Calculated properties

r²SCAN gives FeB (space group Cmcm) (+1.2% equibiaxial strain in (001)) a density of states within about 0.2 eV of the Fermi level of 0.474 states/eV per atom, a mean Fermi velocity of 3.765 10⁵ m/s, a spin polarisation near the Fermi level of -48.72 %, a largest spin moment on one atom of 2.090 μB, an energy relative to the unstrained cell of 3.700 meV/atom and a mean in-plane stress, positive in tension of 6.063 GPa. Experiment gives unstrained FeB (Pnma) an ordered moment of 1.1 μB (for Fe, 4 K, magnetisation).

r²SCAN predicts that Ru3Ti (space group P6_3/mmc) has a density of states within about 0.2 eV of the Fermi level of 1.150 states/eV per atom.

LAK gives RhSc2Mg3 (space group P4/mmm) (remark: doubtful) a density of states within about 0.2 eV of the Fermi level of 0.437 states/eV per atom.

DFT-LDA predicts that RhIrCa2N2 (space group Pmmm) has a density of states within about 0.2 eV of the Fermi level of 0.404 states/eV per atom.

r²SCAN gives Ga2InGe (space group P4/mmm) (remark: doubtful) a density of states within about 0.2 eV of the Fermi level of 0.362 states/eV per atom and a mean Fermi velocity of 12.43 10⁵ m/s.

HSE predicts that ZnCuSr2O4 (space group P4/mmm) (lattice fixed to that of Ba2CuZnO4) has a density of states within about 0.2 eV of the Fermi level of 0.073 states/eV per atom.

PBEsol+SOC predicts that GaAgPdHf (space group F-43m) has a density of states within about 0.2 eV of the Fermi level of 0.369 states/eV per atom and a mean Fermi velocity of 5.370 10⁵ m/s.

DFT-LDA predicts that AlGa2InAs4 (space group C2/m) has a density of states within about 0.2 eV of the Fermi level of 0.375 states/eV per atom.